According to r2SCAN+D3(BJ), Mo2 Re1 S8 Ta1 (No. 10) (at 4.5 GPa) has a lattice constant a of 5.489 Å, a lattice constant b of 3.178 Å, a lattice constant c of 11.70 Å, a density of 6.717 g/cm³, a mean distance to the nearest neighbour of 2.403 Å and a shortest distance from S to its first shell of neighbours of 2.391 Å.

At the PBE+U level, LiCa$_{2}$Co$_{3}$O$_{6}$ (Fmmm, No. 69) shows a lattice constant a of 8.188 Å, a lattice constant b of 10.62 Å and a lattice constant c of 12.77 Å.

At the DFT (PBEsol) level, NaLiCu$_{2}$Se$_{2}$ (P4mm, No. 99) shows a lattice constant a of 3.914 Å, a lattice constant c of 6.780 Å, a density of 5.037 g/cm³, a mean distance to the nearest neighbour of 2.605 Å and a shortest distance from Li to its first shell of neighbours of 2.798 Å.

According to DFT (PBE), ordered EuS$_{0.5}$Te$_{0.5}$ (P4/mmm, No. 123) has a lattice constant a of 4.397 Å, a lattice constant c of 6.231 Å, a density of 6.390 g/cm³, a mean distance to the nearest neighbour of 3.109 Å, a shortest distance from Te to its first shell of neighbours of 3.109 Å and a longest distance from Te to its first shell of neighbours of 3.116 Å.

At the rev-vdW-DF2 level, CrTaS$_{4}$ (P$\bar{6}$m2, No. 187) shows a lattice constant a of 3.192 Å, a lattice constant c of 12.04 Å, a density of 5.644 g/cm³, a mean distance to the nearest neighbour of 2.390 Å, a shortest distance from Cr to its first shell of neighbours of 2.331 Å and a longest distance from Cr to its first shell of neighbours of 2.331 Å.

At the DFT (PBE) level, Cs3CeF6 (Fm-3m) shows a lattice constant a of 10.30 Å, a density of 3.963 g/cm³ and a mean distance to the nearest neighbour of 2.625 Å. Experiment gives Cs3CeF6 (Fm-3m) a = 9.93 Å (diffraction).

At the DFT (PBEsol) level, antiperovskite MgCNi$_{3}$ shows a lattice constant a of 3.774 Å, a density of 6.563 g/cm³ and a mean distance to the nearest neighbour of 2.043 Å. Experimentally, it has a = 3.811 Å (295 K, time-of-flight neutron powder diffraction).

According to r2SCAN+D3(BJ), In2SeS (P3m1) has a lattice constant a of 3.945 Å, a lattice constant c of 33.28 Å, a density of 5.044 g/cm³ and a mean distance to the nearest neighbour of 2.583 Å.

At the DFT (PBEsol) level, CuPt-ordered In$_{0.5}$Ga$_{0.5}$Sb (at 1 GPa) shows a lattice constant a of 4.435 Å, a lattice constant c of 21.79 Å, a density of 5.745 g/cm³, a mean distance to the nearest neighbour of 2.675 Å, a shortest distance from Ga to its first shell of neighbours of 2.629 Å and a longest distance from Ga to its first shell of neighbours of 2.685 Å.

According to DFT-LDA, ordered Ga$_{0.25}$Al$_{0.75}$N (P$\bar{4}$3m, No. 215) has a lattice constant a of 4.362 Å, a density of 4.135 g/cm³ and a mean distance to the nearest neighbour of 1.883 Å.

At the rev-vdW-DF2 level, Sn$_{7}$ZnO$_{8}$ (Cm, No. 8) (uniaxial strain ε = +1% along [100]) shows a lattice constant a of 5.274 Å, a lattice constant b of 4.467 Å, a lattice constant c of 23.43 Å, a density of 6.192 g/cm³, a mean distance to the nearest neighbour of 2.139 Å and a shortest distance from Sn to its first shell of neighbours of 2.143 Å.

At the DFT (PBE) level, stannite-type Cu$_{2}$MnSnS$_{4}$ shows a lattice constant a of 5.515 Å, a lattice constant c of 10.90 Å, a density of 4.298 g/cm³, a mean distance to the nearest neighbour of 2.351 Å, a shortest distance from Sn to its first shell of neighbours of 2.480 Å and a longest distance from Sn to its first shell of neighbours of 2.480 Å. In experiments on Cu2MnSnS4 (I-42m), a = 5.52, c = 10.812 Å (295 K, powder XRD) and the density is 4.343 g/cm³ (tetragonal, X-ray density).